Within DFT-r2SCAN, PbZn2Ge2 (space group I4/mmm) is found to have a ρ_calc of 7.918 g/cm^3, a mean distance to the closest neighbouring atom of 2.705 Å, a unit-cell edge length a of 4.364 Å, a cell length c of 10.64 Å and an average Pb-site bond length (16 nearest neighbors) of 3.385 Å. Within DFT (LDA), a sheet of In2TaNbP4Cl4 (remark: doubtful) is found to have an electron affinity (EA) of 6.0 eV. Within DFT-PBEsol, B2NP (space group R-3m) is found to have a heat of formation of 0.8 eV per atom. MoNb2CN2 (space group P3m1) was studied in SCAN (remark: doubtful: it includes the strain energy of another functional's geometry), where its heat of formation equals -0.7 eV per atom. Within DFT-PBEsol, HfRhGe (space group P-62m) is found to have an electronic DOS in a window of about ±0.2 eV centered on the Fermi energy of 0.664 states/eV per atom. bcc Fe (space group Im-3m) (at 2 GPa) was studied in EAM (force field), where its average volume per atom equals 12 A^3/atom. In experiments on Fe (Im-3m) at ambient pressure, the volume is 11.64 Å³/atom (10 K, diffraction). Mg6CoNi2 intermetallic (space group P2) was studied in MACE-MPA-0 (machine-learned potential), where its average volume per atom equals 17 A^3/atom. cubic PbZrO3 (space group Pm-3m) was studied in DFT-PBEsol, where its computed min. direct gap equals 2.295 eV. Within GFN1-xTB (tight binding), Ti4CN3 (space group C2/m) (+2.4% biaxial strain in the (001) plane) is found to have an E_strain of 13.87 meV atom⁻¹ and an average in-plane stress (tensile positive) of 8.917 GPa. Hf3Zr2N5 (space group I4/mmm) was studied in DFT (LDA), where its heat of formation equals -2.4 eV per atom. Within WC, the barium lead zirconium oxide BaPbZr2O6 (space group P4/mmm) (remark: doubtful: it includes the strain energy of another functional's geometry) is found to have a heat of formation of -2.9 eV per atom. Within MACE-MPA-0 (machine-learned potential), Ga5AlAs6 (space group C222) (+1% biaxial strain in the (001) plane) is found to have an E_strain of 1.260 meV atom⁻¹ and an average in-plane stress (tensile positive) of 0.843 GPa.